DFT-PBE run on InGa₃Al₂N₆ [Cm] finished: volume = 12.0 Å³/atom
DFT-r2SCAN run on Mg₆ZnO₇ [R3̄m], ε_[112̄0] = +2%, uniaxial finished: volume = 9.5 Å³/atom
DFT-PBEsol run on chalcopyrite AgAlSe₂, pressurized to 1.5 GPa finished: volume = 23.6 Å³/atom; vs measured: AgAlSe2 (I-42d) at ambient pressure: volume = 23.83 Å³/atom (diffraction)
DFT-r2SCAN run on Ba₃ZrSn₂O₉ [P3̄m1] finished: volume = 14.3 Å³/atom
SevenNet-l3i5 (machine-learned potential) run on ZrSi7C8 [P3m1] finished: volume = 11.2 Å³/atom
GFN1-xTB (tight binding) run on diamond-cubic Ge [Fd3̄m] finished: volume = 24.4 Å³/atom; vs measured: volume = 22.63 Å³/atom (diffraction)
DFT-r2SCAN run on Ta2CN [Cm] finished: volume = 11.1 Å³/atom
DFT-PBEsol run on TaVO₅ [I4mm] finished: volume = 17.0 Å³/atom; vs measured: TaVO5 (Pnma): volume = 16.19 Å³/atom (diffraction)
GFN1-xTB (tight binding) run on wurtzite GaP [P6₃mc], (0001) plane strained biaxially by +1% finished: volume = 22.9 Å³/atom; vs measured: unstrained GaP (F-43m): volume = 20.24 Å³/atom (diffraction)
DFT-PBE run on GaAlP2 [Cm], -1.5% uniaxial strain along [010] finished: volume = 20.7 Å³/atom
PET-OMat-S (machine-learned potential) run on tetragonal Ta₅Si₃, (001) plane strained biaxially by -1.6% finished: volume = 15.7 Å³/atom; vs measured: unstrained Ta5Si3 (I4/mcm): volume = 15.44 Å³/atom (diffraction)
DFT-PBEsol run on RbBe₂BO₃F₂ [R32], pressurized to 5 GPa finished: volume = 10.9 Å³/atom; vs measured: RbBe2BO3F2 (R32) at ambient pressure: volume = 12.53 Å³/atom (293 K, diffraction)
PET-OMat-S (machine-learned potential) run on Ti₃IrSi₄ [Pm] finished: volume = 14.5 Å³/atom
PET-MAD-S 1.6 (machine-learned potential) run on RuNiGe₂ [P2₁/m] finished: volume = 14.1 Å³/atom
DFT-PBE run on Li₃Pt [Fm3̄m] finished: volume = 14.0 Å³/atom
DFT-PBEsol run on CsCl-type MnRh finished: volume = 13.3 Å³/atom; vs measured: volume = 14.10 Å³/atom (diffraction)